We ran DFT (PBEsol) on Cu3F2Se [Immm, #71] (lattice fixed to that of Ag3SeF2) (remark: without LO-TO splitting) and found that its ω_max(Γ) is 254 cm⁻¹.
When Ba2F6Zn [P-3m1, #164] (uniaxially strained by -1.5% along [0001]) is calculated with r2SCAN meta-GGA (remark: without LO-TO splitting), the ω_max(Γ) is 453 cm⁻¹.
When PbSiGe6 [I-4] (+2% biaxial strain in the (001) plane) is calculated with r2SCAN meta-GGA (remark: without LO-TO splitting), the ω_max(Γ) is 349 cm⁻¹.
We ran DFT (PBEsol) on AgCaCu4 [F-43m, #216] (remark: without LO-TO splitting) and found that its ω_max(Γ) is 277 cm⁻¹.
We ran MACE-MPA-0 (machine-learned potential) on Y2NiPtC [P4/mmm] (remark: without LO-TO splitting) and found that its ω_max(Γ) is 831 cm⁻¹.
We ran PET-OMAD-S (machine-learned potential) on β-CuPd (under an applied pressure of 4 GPa) (remark: without LO-TO splitting) and found that its ω_max(Γ) is 232 cm⁻¹.
We ran r2SCAN meta-GGA on B2 CoFe [Pm-3m, #221] (under biaxial strain of +2.4% in the (110) plane, other dimensions fixed) (remark: without LO-TO splitting) and found that its ω_max(Γ) is 268 cm⁻¹.
When h-BN [P63/mmc] (+1.5% shear strain between [1-100] and [0001]) is calculated with rev-vdW-DF2 (remark: doubtful: the cell isn't fully relaxed; without LO-TO splitting), the ω_max(Γ) is 1353 cm⁻¹. As measured, unstrained BN (hexagonal, AA' stacking, P63/mmc) has a highest zone-centre phonon of 1367 cm⁻¹ (infrared spectroscopy).
We ran PET-OMat-S (machine-learned potential) on C3Mo2Ti2 [I4/mmm, #139] (remark: without LO-TO splitting) and found that its ω_max(Γ) is 754 cm⁻¹.
When Al3As2Ga2P3 [Imm2, #44] (under an applied pressure of 3 GPa) is calculated with DFT (PBEsol) (remark: without LO-TO splitting), the ω_max(Γ) is 448 cm⁻¹.
When CsSnGaF6 [P1] (-3.6% uniaxial strain along [001], other dimensions held) is calculated with DFT (PBEsol) (remark: without LO-TO splitting), the ω_max(Γ) is 533 cm⁻¹.
We ran r2SCAN meta-GGA on PbSeSn4Te4 [R3m, #160] (remark: without LO-TO splitting) and found that its ω_max(Γ) is 141 cm⁻¹.